Task: estimate the HSE06@PBE result for a sheet of lead selenide (#63) (3 layers thick).
Answer: VBM depth below vacuum 4.8 eV

Task: estimate the r2SCAN+rVV10 result for WCaPbBaO6 (#82).
Answer: electron band mass 0.88 mₑ

Task: estimate the PBE+rVV10L result for the (0 0 1) facet of CrB-type calcium monosilicide (5.8 Å thick layer).
Answer: density of electronic states g(E) within roughly 0.2 eV on either side of the Fermi level 1.088 states/eV per atom

Q: What does PBE+D3(BJ) give for a bromine dopant on a tellurium site in Hf3Se4Te2 (#164) (substituted fraction x = 1/8)?
A: The lattice parameter a is 3.748 angstrom, the cell length c is 18.82 angstrom, the doped-site bond distance d_avg, averaged over the 3 nearest neighbours is 2.753 angstrom and the lattice volume change on a per-atom basis is -0.565 %.

Q: What does PBE give for In2CO (#156)?
A: The lattice parameter a is 3.703 angstrom, the cell length c is 5.752 angstrom, the ρ is 6.262 g/cc, the mean nearest-neighbour distance is 2.212 angstrom and the smallest interatomic separation is 2.193 angstrom.

Task: estimate the PBEsol+D3(BJ) result for Bi4AsTe4Br (#12).
Answer: heat of formation -0.3 eV per atom

Q: What does HSE06@PBE give for the (0001) facet of β-tin nitride (6.9 Å thick layer)?
A: The VBM depth below vacuum is 6.0 eV.
Experimentally, Sn3N4 (Fd-3m) has an ionisation energy of 5.9 eV (film).

Q: What does PBEsol give for AlInPAs (#25)?
A: The mean atomic volume is 24 Å3/atom.